First-principles data

| Compound | Space group | Case | Method | Average volume per atom [Å3/atom] | measured |
|---|---|---|---|---|---|
| cobalt tin silicide (Co2Sn2Si) | No. 164 | - | WC | 17.0 | - |
| Ta-Ni compound TaNi | No. 63 | - | PBEsol | 14.1 | - |
| hafnium titanium oxide (Hf3TiO8) | No. 12 | -0.8% (001) biaxial strain | r²SCAN+D3(BJ) | 11.9 | - |
| Pb4Mg2S3Se3 | No. 12 | - | r²SCAN | 25.2 | - |
| barium copper tin antimonide (BaCuSnSb) | No. 63 | - | HSE06 | 27.8 | - |
| SrZrAs2O8 | No. 12 | under 4 GPa | PET-OMAD-S+D3(BJ) (machine-learned potential) | 13.4 | - |
| titanium tin platinum selenide (TiSnPtSe6) | No. 149 | - | r²SCAN+rVV10+SOC | 24.2 | - |
| La2CuO2 | I4/mmm | - | mBEEF | 21.4 | - |
| In3GaP3Sb | R3m | -3% uniaxial strain along [1-100] | PBEsol | 25.8 | - |
| HfTeH2 | No. 160 | - | PBEsol | 13.3 | - |
| Na2SnTeO6 | No. 148 | - | PBEsol | 11.7 | Na2SnTeO6 (P21/c): volume 11.35 Å³/atom (diffraction) |
| In2NP | No. 156 | -0.75% (0001) biaxial strain | HSEsol | 19.5 | - |
| α-ThSi2-type LaGe2 | I41/amd | +0.5% uniaxial strain along [001] | HSE06 | 24.0 | - |
| BaGeSi | No. 187 | - | r²SCAN | 26.9 | - |
| VCu3 | Fm-3m | - | HSE06 | 12.1 | - |
| Ca-Pd-Sn-Pb compound Ca3Pd6SnPb2 | No. 71 | - | PBEsol | 19.1 | - |
| Y2CuZnAs2O2 | P-4m2 | - | PBEsol | 16.3 | - |
| zinc-blende GaN | F-43m | - | r²SCAN | 11.4 | GaN (P63mc): volume 11.52 Å³/atom (diffraction) |
| Mo4C3Si | Pmm2 | - | optB88-vdW | 11.7 | - |
| Hg2OS | No. 8 | - | MACE-MPA-0 (machine-learned potential) | 22.2 | - |
| rubidium copper vanadium sulfide (RbCu2VS4) | No. 40 | - | PBEsol | 22.0 | volume 22.71 Å³/atom (293 K, diffraction) |
| Ba2SrW2O9 | R-3m | - | PBEsol | 13.5 | - |
| enargite (Cu3AsS4) | - | - | HSE12s | 18.6 | volume 18.46 Å³/atom (diffraction) |
| Hf2Co | I4/mcm | - | HSE06 | 17.9 | - |
| Fe-Pd compound Fe4Pd5 | No. 139 | - | EAM (force field) | 13.4 | - |
| Si7C | No. 25 | uniaxial strain ε = -1.6% along [100] | r²SCAN | 17.1 | - |
| SrS2O6 | No. 146 | - | LDA | 17.9 | - |
| Ba2Bi2O2Se3 | No. 12 | - | SevenNet-l3i5 (machine-learned potential) | 27.5 | Ba2Bi2O2Se3 (P21/c): volume 26.45 Å³/atom (295 K, diffraction) |
| PbCd2SeTe2 | No. 8 | uniaxial strain ε = +1.5% along [010] | PBEsol | 35.4 | - |
| SrCaMgAsBi | No. 36 | - | PBEsol | 29.6 | - |
| alpha-ZnCl2 | - | - | r²SCAN | 25.3 | ZnCl2 (P21/c): volume 25.33 Å³/atom (diffraction) |
| gallium aluminum bismuth antimonide (Ga3Al2Bi4Sb) | No. 1 | - | PBEsol | 31.2 | - |